Simulation summary

* Ag2Cu5 [R-3m]: DFT-HSE06 volume 13.8 A^3/atom
* cubic CaSiO3 perovskite [Pm-3m], at 3 GPa: DFT-r2SCAN volume 9.0 A^3/atom; vs expt.: CaSiO3 (P-1) at ambient pressure: volume 13.23 Å³/atom (diffraction)
* Hf3Pb2 [#127]: SevenNet-l3i5 (machine-learned potential) volume 23.3 A^3/atom
* CdGa4P4Se [#160]: PET-MAD-S 1.6 (machine-learned potential) volume 21.6 A^3/atom
* alpha-lead monoxide, uniaxial strain ε = -1% along [110]: r2SCAN+rVV10 volume 19.8 A^3/atom; vs expt.: unstrained PbO (P4/nmm): volume 19.84 Å³/atom (diffraction)
* SrMg2AgSi [I4mm]: DFT-PBEsol volume 23.0 A^3/atom
* Ca2Zn6SiGe [#38]: PET-OMat-S (machine-learned potential) volume 18.8 A^3/atom
* Ru6Cd5P [#71], pressure: 20 GPa: DFT-HSE06 volume 14.4 A^3/atom
* LaNi4Sb2 [R-3m]: HISS volume 17.3 A^3/atom
* TeO2 [C2/c]: PET-MAD-S 1.6+D3(BJ) (machine-learned potential) volume 15.2 A^3/atom; vs expt.: TeO2 (P41212): volume 14.70 Å³/atom (diffraction)
* C16H4F6P2Se2 [#2], pressure: 3 GPa: rVV10 volume 11.2 A^3/atom
* In2CoNiSn2 [#160], biaxially strained by +0.8% in the (11-20) plane: DFT (LDA) volume 18.8 A^3/atom
* Ni2CuSb [P4/mmm]: DFT (LDA) volume 12.5 A^3/atom
* IrNi3 [#12]: DFT-r2SCAN volume 11.7 A^3/atom
* Zr3NbIn2C2 [#156]: SevenNet-l3i5 (machine-learned potential) volume 18.0 A^3/atom
* CuZrN2 [#156]: vdW-DF3-opt1 volume 11.8 A^3/atom
* Pb3SnSe2Te2 [#123]: GFN1-xTB (tight binding) volume 27.1 A^3/atom
* TiIr2 [#62]: HSEsol volume 14.1 A^3/atom
* BeHg3S4 [#215]: DFT-r2SCAN volume 22.6 A^3/atom
* Ta6NiPt [Pm-3]: DFT-PBEsol volume 16.5 A^3/atom
* PtRuGeSi [#6]: SevenNet-0 (machine-learned potential) (remark: doubtful: it relaxed to a cell whose proportions differ from the given one's by over 8%) volume 15.5 A^3/atom
* Pd6SbTe2 [#107], biaxially strained by +0.5% in the (001) plane: DFT-PBEsol volume 18.6 A^3/atom
* Y4ScP5 [#87]: OFR2 volume 21.6 A^3/atom
* AuPd4 [I4/mmm]: HSE12s volume 15.5 A^3/atom
* Zn4SeTe2S [Cm], +0.8% uniaxial strain along [001]: optB88-vdW volume 25.3 A^3/atom
* HgPbF6 [P-3]: SevenNet-0 (machine-learned potential) volume 18.8 A^3/atom
* Ni3GeS4 [Pmm2]: DFT-HSE06 volume 16.3 A^3/atom
* Y2Co8SiGe [Immm]: DFT-r2SCAN volume 14.1 A^3/atom
* dolomite CaMgC2O6, uniaxial strain ε = -0.8% along [11-20]: DFT-PBEsol volume 10.6 A^3/atom; vs expt.: unstrained CaMgC2O6 (R-3): volume 10.72 Å³/atom (diffraction)
* Cs2NaSbO4 [#82], pressure: 1 GPa: DFT-r2SCAN volume 21.1 A^3/atom
* In2ZrCl6 [P-31m], at 3 GPa: DFT (LDA) volume 25.0 A^3/atom
* GaAl3BSb5 [#160]: PET-MAD-S 1.6 (machine-learned potential) volume 27.1 A^3/atom